{"compound": "CoCu2", "space_group": "I4/mmm", "system": "(001) surface, 5.5 Å film", "method": "PBE", "calculated band gap [eV]": 0.00}
{"compound": "Cd2Be2S3Te", "space_group": "P3m1", "system": "(11-20) surface, 7.8 Å film", "method": "PBE", "calculated band gap [eV]": 1.69}
{"compound": "tetragonal ordered PbS₀.₅Se₀.₅", "space_group": "P4/mmm", "system": "(110) surface plane, 12.0 Å slab", "method": "HSEsol", "calculated band gap [eV]": 1.38, "lab value": "bulk PbS0.5Se0.5 (alloy, Fm-3m): band gap = 0.33 eV (300 K)"}
{"compound": "chalcopyrite SnMgP₂", "system": "(110) surface plane, 4.2 Å slab", "method": "HSE06@PBE", "calculated band gap [eV]": 2.23}
{"compound": "rhombohedral TiWC₂", "space_group": "R3̄m", "system": "(112̄0) surface plane, 9.1 Å slab", "method": "PBEsol", "calculated band gap [eV]": 0.00}
{"compound": "NiW", "space_group": "P4/mmm", "system": "(110) surface, 7.5 Å film", "method": "r²SCAN", "calculated band gap [eV]": 0.00}
{"compound": "Y2ScGaN4", "space_group": "C2/m", "method": "PBEsol", "calculated band gap [eV]": 0.55}
{"compound": "trigonal Sn₃CGe₂", "space_group": "P3m1", "system": "(112̄0) surface plane, 4.1 Å slab", "method": "PBE+rVV10L", "calculated band gap [eV]": 0.42}
{"compound": "orthorhombic titanium diarsenide", "space_group": "Pnnm", "system": "(010) surface plane, 3.3 Å slab", "method": "LDA", "calculated band gap [eV]": 0.00}
{"compound": "rhombohedral bismuth(III) selenide", "system": "nanosheet, 1 ML", "method": "PBEsol", "calculated band gap [eV]": 0.83, "lab value": "Bi2Se3 (tetradymite-type layered, R-3m): optical gap = 0.82 eV (few layers, film, 2 layers, optical absorption)"}
{"compound": "zinc-blende aluminum arsenide", "system": "(110) surface plane, 22.3 Å slab", "method": "PBE+D4", "calculated band gap [eV]": 1.00, "lab value": "bulk AlAs (F-43m): band gap = 2.16 eV (approximate)"}
{"compound": "bismite (bismuth(III) oxide)", "system": "(100) surface plane, 10.8 Å slab", "method": "r²SCAN+rVV10", "calculated band gap [eV]": 2.79, "lab value": "bulk Bi2O3 (α, monoclinic, P21/c): band gap = 2.85 eV"}
{"compound": "rock-salt cesium chloride", "system": "(110) surface plane, 12.2 Å slab", "method": "HSE06", "calculated band gap [eV]": 5.37, "lab value": "bulk CsCl (Pm-3m): band gap = 8.2 eV"}
{"compound": "orthorhombic AuLiAsCl", "space_group": "Pmmn", "method": "PBEsol", "calculated band gap [eV]": 0.00}
{"compound": "ZB indium(III) phosphide", "system": "(110) surface plane, 12.6 Å slab", "method": "HSE06@PBE", "calculated band gap [eV]": 1.59, "lab value": "bulk InP (cubic (-43m), F-43m): band gap = 1.35 eV"}
{"compound": "rhombohedral ordered AlSe₀.₅S₀.₅", "space_group": "R3m", "system": "nanosheet, 3 layers thick", "method": "HSE06@PBE", "calculated band gap [eV]": 2.25}
{"compound": "Al2AsSb", "space_group": "Pmn21", "method": "GW (G₀W₀@PBE)", "calculated band gap [eV]": 1.46}
{"compound": "Al3InAsSb3", "space_group": "R3m", "system": "(11-20) surface, 13.0 Å film", "method": "r²SCAN", "calculated band gap [eV]": 0.56}
{"compound": "trigonal nickel metaphosphate", "space_group": "P3̄1m", "method": "r²SCAN", "remark": "not the ground state", "calculated band gap [eV]": 2.96}
{"compound": "orthorhombic Zr₂SrBaO₆", "space_group": "Pmn2₁", "method": "PBEsol0", "calculated band gap [eV]": 5.73}
{"compound": "orthorhombic WCoP", "space_group": "Pnma", "system": "(010) surface plane, 3.8 Å slab", "method": "PBE", "calculated band gap [eV]": 0.00}
{"compound": "GeNiSi", "system": "(110)-oriented slab, approx. thickness 8 Å, Fe instead of the outermost Si", "method": "PBEsol", "calculated band gap [eV]": 0.00}
{"compound": "ε-Ag3Sn", "space_group": "Pmmn", "system": "(100) surface, 7.2 Å film", "method": "PBEsol", "calculated band gap [eV]": 0.00, "lab value": "bulk Ag3Sn (Pmmn): band gap = 0 eV (a metal, no gap)"}
{"compound": "orthorhombic tantala", "space_group": "Cmmm", "system": "(010) surface plane, 6.5 Å slab", "method": "HSE06@PBE", "calculated band gap [eV]": 3.79, "lab value": "Ta2O5 (phase not stated): band gap = 4.0 eV (n-type)"}